When Ag2CdSiO4 (Pc) is calculated with r2SCAN+rVV10, the enthalpy of formation is -1.51 eV atom⁻¹.
We ran r2SCAN+rVV10 on Li$_8$Cu$_6$Te$_7$ (R3, #146) and found that its enthalpy of formation is -0.66 eV atom⁻¹.
When Rb$_2$B$_3$C$_{22}$ (Cmmm, #65) is calculated with r²SCAN, the enthalpy of formation is -0.07 eV atom⁻¹.
When TiAg$_2$Au (P2/m, #10) is calculated with r²SCAN, the enthalpy of formation is -0.19 eV atom⁻¹.
We ran r²SCAN on RbZr$_4$O$_2$N$_3$ (P-3m1, #164) and found that its enthalpy of formation is -2.22 eV atom⁻¹.
When U4V2O13(SeO4)4 (P-1) is calculated with r2SCAN+D4, the enthalpy of formation is -2.05 eV atom⁻¹.
When Pd$_6$B (C2/c, #15) is calculated with r²SCAN, the enthalpy of formation is -0.20 eV atom⁻¹.
When Mg$_2$AlO$_2$(BO$_3$) (Pbam, #55) is calculated with r²SCAN, the enthalpy of formation is -3.02 eV atom⁻¹.
When LaSnAsO (P-3m1) is calculated with r2SCAN+rVV10, the enthalpy of formation is -1.98 eV atom⁻¹.
When Hf2N2IBr (P21/m) is calculated with r²SCAN, the enthalpy of formation is -1.79 eV atom⁻¹.
We ran r²SCAN on Cr3Os2Ag2 (I4/mmm) and found that its enthalpy of formation is 0.22 eV atom⁻¹.
When LiRuRhSn (F-43m) is calculated with r2SCAN+rVV10, the enthalpy of formation is -0.24 eV atom⁻¹.
When BaEr$_2$Se$_4$ (Pnma, #62) is calculated with r2SCAN+rVV10, the enthalpy of formation is -2.32 eV atom⁻¹.
Experiment gives GaN (P63mc) a formation enthalpy of -160 kJ/mol. We ran HSE06 on zincblende gallium mononitride and found that its enthalpy of formation is -0.55 eV atom⁻¹.
We ran r²SCAN on NiGeSi$_2$P$_4$ (I-42m, #121) and found that its enthalpy of formation is -0.24 eV atom⁻¹.
Measurements on NiBi3 (Pnma) find a formation enthalpy of -8.001 kJ/mol (298.15 K, solution calorimetry in liquid Bi). We ran revTPSS on NiBi3 (Pnma) and found that its enthalpy of formation is -0.08 eV atom⁻¹.